cubic LaAg (Pm-3m) by WC => mean atomic volume 26.4 Å^3/atom; vs lab value: volume 26.58 Å³/atom (diffraction)
rock-salt CaTe (Fm-3m) by PBEsol => lattice constant a 6.292 angstrom, mass density 4.472 g cm⁻³, average nearest-neighbour interatomic distance 3.146 angstrom; vs lab value: a = 6.34 Å (rock-salt, 298 K), density 4.33 g/cm³ (B1)
Nb3Sb (Pm-3n), -3.6% uniaxial strain along [001], other dimensions held by PBEsol (remark: doubtful) => electronic DOS in a window of about ±0.2 eV centered on the Fermi energy 0.463 states/eV per atom
trigonal CaMg2As2 (P-3m1) by LDA => mean atomic volume 22.1 Å^3/atom; vs lab value: volume 23.26 Å³/atom (diffraction)
CuAu-ordered Ga0.5Al0.5N, biaxially strained by +1% in the (001) plane, cell otherwise fixed by HSE06@PBE => calculated energy gap 4.00 eV
Ta3TiC4 (P4/mmm) by PBEsol => mean atomic volume 10.7 Å^3/atom
InAlP2 (P-4m2) by PBEsol => mean atomic volume 22.7 Å^3/atom
rock-salt titanium carbide (Fm-3m) by PBE => mean atomic volume 10.2 Å^3/atom; vs lab value: volume 10.13 Å³/atom (diffraction)
tetragonal Sc2AlN3 (I4/mmm), ε = +4.5% along [001], all other strain components zero by revPBE => calculated energy gap 0.49 eV
trigonal In2ScN3 (P-3m1) by r2SCAN => reciprocal of the direction-averaged inverse hole effective mass 0.429 mₑ
AuBaAs (P-6m2) by MS2 => enthalpy of formation -0.94 eV/atom
K2NiF4-type Ba2ZrO4 by PBEsol => mean atomic volume 16.6 Å^3/atom; vs lab value: volume 17.16 Å³/atom (diffraction)